We ran DFT-LDA on cubic magnesium phosphide (Mg₃P₂) (Pn3̄m, cubic) (+1.5% biaxial strain in the (111) plane) and found that its calculated Eg (direct) is 0.925 eV. In the lab, unstrained Mg3P2 (Ia-3) shows a band gap of 1.6 eV (approximate value). When monoclinic Pb₆SSe₅ (Cm, monoclinic) is calculated with PBE0, the calculated Eg (direct) is 2.368 eV. We ran HSE06@PBE on TaNbO5 (P21/m) and found that its calculated Eg (direct) is 4.646 eV. We ran GGA-PBE on orthorhombic GeSi₅ (Amm2, orthorhombic) and found that its calculated Eg (direct) is 0.579 eV. When rock-salt BaSe (Fm-3m) is calculated with r²SCAN, the calculated Eg (direct) is 2.592 eV. Experiment gives it a smallest direct gap of 3.66 eV (NaCl type, single crystal, 2 K, direct gap at X point). When a 2D form of zirconium selenide (ZrSe₂) (+6% uniaxial strain in its plane, at right angles to a shortest lattice vector, other dimensions held) is calculated with HSE06@PBE, the calculated Eg (direct) is 1.830 eV. When monoclinic yttrium scandium aluminum nitride (YScAlN₃) (Cm, monoclinic) (+2% uniaxial strain along [010]) is calculated with HSE, the calculated Eg (direct) is 2.016 eV. We ran GGA-PBE on Sr2ScTaO6 (P4/mmm) (+3.6% shear strain between [110] and [001]) and found that its calculated Eg (direct) is 1.610 eV. When orthorhombic CSi₃O₈ (Cmmm, orthorhombic) is calculated with GW (G0W0@PBE), the calculated Eg (direct) is 4.146 eV. When monoclinic calcium magnesium zinc arsenide (CaMgZn₄As₄) (P2/m, monoclinic) (+0.75% shear strain between [100] and [010]) is calculated with rev-vdW-DF2 (remark: doubtful: the gap is so narrow that the bands may be crossed or inverted), the calculated Eg (direct) is 0.170 eV. We ran GGA-PBE on GeBiSb3S7 (P3m1) and found that its calculated Eg (direct) is 0.414 eV. We ran B3LYP on monoclinic Zn₃Cd₂Se₂Te₃ (Cm, monoclinic) and found that its calculated Eg (direct) is 1.863 eV. When tetragonal GeO₂ (P4₂/mnm, tetragonal) (on the lattice of TiO2) is calculated with HSE, the calculated Eg (direct) is 2.110 eV. Experimentally, unstrained GeO2 (rutile, P42/mnm) has a band gap of 4.6 eV (single crystal, spectroscopic ellipsometry). When chalcopyrite MgSiN2 (I-42d) (-2.4% biaxial strain in the (001) plane) is calculated with r²SCAN+D4, the calculated Eg (direct) is 4.387 eV. As measured, MgSiN2 (Pna21) has a smallest direct gap of 6.35 eV (film, optical transmittance). When CdI2-type SnSe₂ (+2% biaxial strain in the (0001) plane) is calculated with GW (G0W0@PBE), the calculated Eg (direct) is 0.742 eV. In the lab, unstrained SnSe2 (CdI2 type, P-3m1) shows a smallest direct gap of 1.97 eV (single crystal, 77 K, allowed direct transitions, optical absorption edge). When B1 PbSe (+2% biaxial strain in the (111) plane, other dimensions held) is calculated with GW (G0W0@LDA), the calculated Eg (direct) is 0.702 eV. Measurements on unstrained PbSe (rocksalt, Fm-3m) find a smallest direct gap of 0.29 eV (300 K). We ran HSE06+D3(BJ)-ATM on Cu2CdSnTe2S2 (Fmm2) (+3% biaxial strain in the (001) plane) and found that its calculated Eg (direct) is 0.528 eV. We ran GGA-PBEsol on monoclinic Sn₂Mg₂S₃Se (Cm, monoclinic) and found that its calculated Eg (direct) is 0.987 eV. When trigonal ZrSSe (P3m1, trigonal) (-2.4% uniaxial strain along [11-20]) is calculated with r²SCAN, the calculated Eg (direct) is 1.268 eV. We ran HSE06@PBE on wurtzite ZnS (+1% uniaxial strain along [0001], other dimensions held) and found that its calculated Eg (direct) is 3.132 eV. When unstrained ZnS (2H, P63mc) is measured, the band gap is 3.91 eV (2 K, gap at Gamma). When MgCd5S6 (P31m) (+3% uniaxial strain along [0001]) is calculated with HSE, the calculated Eg (direct) is 2.237 eV. When corundum-type In2O3 (R-3c) (+2% biaxial strain in the (0001) plane) is calculated with PBEsol+D3(BJ), the calculated Eg (direct) is 0.937 eV. As measured, unstrained In2O3 (cubic, Ia-3) has a band gap of 2.8 eV (direct). When orthorhombic sodium zinc tin oxide (Na₂ZnSnO₄) (C222₁, orthorhombic) is calculated with HSE06@PBE, the calculated Eg (direct) is 3.411 eV. We ran HSE06@PBE on α-MoHg₂O₄ (+0.8% uniaxial strain along [001]) and found that its calculated Eg (direct) is 2.675 eV.